First-principles data

According to DFT (PBEsol), RbGaBr2Cl (P-1) has a total (electronic + ionic) dielectric constant of 6.2.
According to DFT (r2SCAN), monoclinic NaLiSnO3 (C2) has a mean bond length at the Na site for 5-fold coordination of 2.280 Å and a mean bond length at the Li site for 5-fold coordination of 2.285 Å.
According to DFT (r2SCAN), NiAs-type IrSn has a volume per atom of 19.4 Å^3/atom. In experiments on it, the volume is 19.05 Å³/atom (diffraction).
At the DFT (r2SCAN) level, hexagonal BaCdOPo (P63mc) (+2.25% biaxial strain in the (10-10) plane, other dimensions held) shows a softest optical mode frequency at q = 0 (negative if unstable) of 24.24 cm-1.
At the SevenNet-l3i5 (machine-learned potential) level, monoclinic ordered In0.25Ga0.75P0.5Sb0.5 (Pm) shows a Voigt–Reuss–Hill shear modulus of 23.79 GPa, a Young's modulus E in the Hill approximation of 61.80 GPa, a Poisson's ratio (Hill) of 0.299, an empirical-model Hv of 3.592 GPa, a polycrystalline longitudinal elastic wave velocity vl of 4.092 km/s and a transverse elastic wave velocity in the polycrystal of 2.192 km/s.
At the DFT (PBEsol) level, monoclinic ordered Cs0.5Rb0.5H2N (Pm) (on the lattice of CsKH4N2) shows an average nearest-neighbor distance ⟨dNN⟩ of 1.515 Å and a mean distance d_avg of the 5 nearest atoms from the Rb site of 2.969 Å.
According to PET-OMat-S (machine-learned potential), tetragonal Sc2RuPt (P4/mmm) has a compression modulus of 138 GPa.
According to HISS+SOC, Co2Sn3Pb (Fmm2) (at 8 GPa) has a density of electronic states g(E) within roughly 0.2 eV on either side of the Fermi level of 0.281 states/eV per atom.